Calculated properties

Calculations on MgZn3O4 in P3m1 with GGA-PBEsol yield a cell length a of 3.248 Å and a length of lattice vector c of 10.35 Å.

Calculations on Ag4Sb4Se7S in No. 160 with GGA-PBEsol yield a cell length a of 8.104 Å, a length of lattice vector c of 18.98 Å, a density of 6.937 g/cm³, an average nearest-neighbor distance ⟨dNN⟩ of 2.780 Å and a mean Ag–neighbor distance (6 nearest neighbors) of 2.785 Å.

With LDA, we obtain for TlSe in I4/mcm a cell length a of 7.829 Å and a length of lattice vector c of 6.888 Å. As measured, it has a = 8.03, c = 7.014 Å.

With GGA-PBE, we obtain for GaAlSb2 in R3m a cell length a of 4.399 Å and a length of lattice vector c of 21.55 Å.

Calculations on a magnesium substitutional on indium (4-fold site) in In2S3 in No. 9 (with 12.5% magnesium) with GGA-PBEsol yield a cell length a of 11.84 Å, a cell length b of 6.886 Å, a length of lattice vector c of 7.645 Å, a ⟨d⟩ from the doped site to its 4 NNs of 2.453 Å and a volumetric strain based on volume per atom of 0.425 %.

With r²SCAN, we obtain for a silver substitutional on platinum (site 3 of 3) in Pt8In2As in No. 123 (with 12.5% silver) a cell length a of 4.059 Å, a length of lattice vector c of 11.05 Å, a ⟨d⟩ from the doped site to its 12 NNs of 2.863 Å and a volumetric strain based on volume per atom of 1.007 %.

With PBE+D3(BJ), we obtain for a cadmium substitutional on gallium (site 3 of 4) in ordered GaSe0.25S0.75 in No. 156 (substitution level 1/16) a cell length a of 3.685 Å, a length of lattice vector c of 15.40 Å, a ⟨d⟩ from the doped site to its 4 NNs of 2.510 Å and a volumetric strain based on volume per atom of 0.104 %.

Calculations on an arsenic substitutional on germanium (site 2 of 6) in ordered Sn0.25Si0.25Ge0.5 in No. 6 (with 8.33% arsenic) with GGA-PBE yield a cell length a of 7.277 Å, a cell length b of 4.200 Å, a length of lattice vector c of 10.20 Å, a ⟨d⟩ from the doped site to its 4 NNs of 2.597 Å and a volumetric strain based on volume per atom of 0.725 %.

Calculations on a silicon substitutional on arsenic in Al6AsP2Sb3 in No. 8 (substitution level 1/4) with GGA-PBE yield a cell length a of 7.202 Å, a cell length b of 12.42 Å, a length of lattice vector c of 7.287 Å, a ⟨d⟩ from the doped site to its 4 NNs of 2.466 Å and a volumetric strain based on volume per atom of -0.298 %.

With GGA-PBE, we obtain for a tin substitutional on indium in ordered In0.5Al0.5P in No. 115 (substitution level 1/8) a cell length a of 4.038 Å, a length of lattice vector c of 5.775 Å, a ⟨d⟩ from the doped site to its 4 NNs of 2.596 Å and a volumetric strain based on volume per atom of 0.428 %.

Calculations on GaAl5As6 in No. 25 with r²SCAN yield a cell length a of 4.015 Å, a cell length b of 12.05 Å, a length of lattice vector c of 5.670 Å, a density of 3.961 g/cm³, an average nearest-neighbor distance ⟨dNN⟩ of 2.457 Å and a mean As–neighbor distance (4 nearest neighbors) of 2.458 Å.

Calculations on an yttrium substitutional on hafnium (next to 4 C and 2 N) in Hf4C3N in No. 221 (with 12.5% yttrium) with r²SCAN yield a cell length a of 4.650 Å, a ⟨d⟩ from the doped site to its 6 NNs of 2.388 Å and a volumetric strain based on volume per atom of 3.081 %.

Calculations on In substituting for Ti in ZrTiO4 in I-4m2 (1 in 5) with GGA-PBE yield a cell length a of 3.955 Å, a length of lattice vector c of 10.38 Å, a ⟨d⟩ from the doped site to its 6 NNs of 2.158 Å and a volumetric strain based on volume per atom of 3.023 %.

With GGA-PBEsol, we obtain for ordered In0.5Al0.5N in No. 122 a cell length a of 4.700 Å and a length of lattice vector c of 9.207 Å.

Calculations on AgSiF6 in No. 2 with PBE+D3(BJ) yield a cell length a of 4.870 Å, a cell length b of 5.054 Å, a length of lattice vector c of 5.269 Å, a density of 4.149 g/cm³, an average nearest-neighbor distance ⟨dNN⟩ of 1.765 Å and an avg. interlayer spacing of 3.899 Å.

With GGA-PBEsol, we obtain for an aluminum substitutional on germanium in Ca4GeN4 in No. 14 (substitution level 1/4) a cell length a of 9.170 Å, a cell length b of 5.981 Å, a length of lattice vector c of 11.08 Å, a ⟨d⟩ from the doped site to its 4 NNs of 1.920 Å and a volumetric strain based on volume per atom of -0.060 %.

With r²SCAN, we obtain for ordered Ga0.8Al0.2As in No. 44 a cell length a of 4.010 Å, a cell length b of 20.04 Å, a length of lattice vector c of 5.668 Å, a density of 4.961 g/cm³, an average nearest-neighbor distance ⟨dNN⟩ of 2.453 Å and a minimum interatomic distance of 2.451 Å.

With PBE+D3(BJ), we obtain for Te substituting for Cl in SiPCl in P1 (1 in 10) a cell length a of 5.598 Å, a cell length b of 5.654 Å, a length of lattice vector c of 6.158 Å, a mean separation between the doped site and its nearest neighbour (NN) of 2.493 Å and a volumetric strain based on volume per atom of -1.671 %.

With GGA-PBEsol, we obtain for a gallium substitutional on zinc (site 2 of 2) in MgCdZn4O6 in No. 25 (substitution level 1/8) a cell length a of 3.270 Å, a cell length b of 9.914 Å, a length of lattice vector c of 4.647 Å, a ⟨d⟩ from the doped site to its 4 NNs of 1.886 Å and a volumetric strain based on volume per atom of 0.591 %.

Calculations on aluminum at a substitutional site (site 1 of 2) in R8 Ge in No. 148 (substitution level 1/32) with GGA-PBEsol yield a cell length a of 9.863 Å, a length of lattice vector c of 5.854 Å, a ⟨d⟩ from the doped site to its 4 NNs of 2.510 Å and a volumetric strain based on volume per atom of -0.160 %.

With GGA-PBEsol, we obtain for a film with its surfaces parallel to the (001) planes of CrB (film thickness ~9 Å) a cell length a of 2.898 Å, a cell length b of 7.778 Å, an average nearest-neighbor distance ⟨dNN⟩ of 1.936 Å and a thickness excluding van der Waals radii of 7.250 Å.

With GGA-PBEsol, we obtain for AgCuAl3 in No. 156 a cell length a of 4.231 Å and a length of lattice vector c of 15.49 Å.

With GGA-PBE, we obtain for ordered GaAs0.5Sb0.5 in No. 156 a cell length a of 4.221 Å, a length of lattice vector c of 6.963 Å, a density of 5.194 g/cm³, an average nearest-neighbor distance ⟨dNN⟩ of 2.548 Å and a mean Ga–neighbor distance (4 nearest neighbors) of 2.595 Å.

With GGA-PBEsol, we obtain for CuRh2S4 in No. 141 a cell length a of 6.875 Å and a length of lattice vector c of 9.722 Å.

With GGA-PBEsol, we obtain for cubic BN a cell length a of 3.607 Å. In experiments on BN (F-43m), a = 3.615 Å (zincblende, 298 K).

With GGA-PBEsol, we obtain for Sn4Ge5Si5 in P1 a cell length a of 4.131 Å, a cell length b of 5.830 Å and a length of lattice vector c of 14.78 Å.

With GGA-PBE, we obtain for a sulfur substitutional on chlorine in TlCl in No. 225 (substitution level 1/16) a cell length a of 6.481 Å, a ⟨d⟩ from the doped site to its 6 NNs of 3.087 Å and a volumetric strain based on volume per atom of -2.121 %.

With GGA-PBEsol, we obtain for Te2Se in No. 5 a cell length a of 7.195 Å, a cell length b of 4.218 Å, a length of lattice vector c of 5.669 Å, a density of 6.451 g/cm³, an average nearest-neighbor distance ⟨dNN⟩ of 2.706 Å and an angle β between the conventional lattice vectors a and c of 90.56 °.

Calculations on In3Ga3PAs5 in No. 156 with GGA-PBE yield a cell length a of 4.183 Å and a length of lattice vector c of 20.74 Å.

Calculations on corundum-type In2O3 in R-3c with GGA-PBEsol yield a cell length a of 5.507 Å, a length of lattice vector c of 14.52 Å, a density of 7.255 g/cm³, an average nearest-neighbor distance ⟨dNN⟩ of 2.129 Å and a minimum interatomic distance of 2.129 Å. Experimentally, it has a = 5.49, c = 14.52 Å (corundum type) and a density of 7.31 g/cm³ (rhombohedral, calculated from the unit cell).

Calculations on MnTe2 in No. 205 with GGA-PBE yield a cell length a of 6.684 Å, a density of 6.898 g/cm³, an average nearest-neighbor distance ⟨dNN⟩ of 2.753 Å and a minimum interatomic distance of 2.753 Å. In experiments on it, a = 6.943 Å and the density is 6.15 g/cm³ (from lattice constant).

Calculations on an aluminum substitutional on silicon (next to 4 Ge) in Ge3Si2C in No. 156 (substitution level 1/8) with r²SCAN yield a cell length a of 3.667 Å, a length of lattice vector c of 9.303 Å, a ⟨d⟩ from the doped site to its 4 NNs of 2.369 Å and a volumetric strain based on volume per atom of 0.264 %.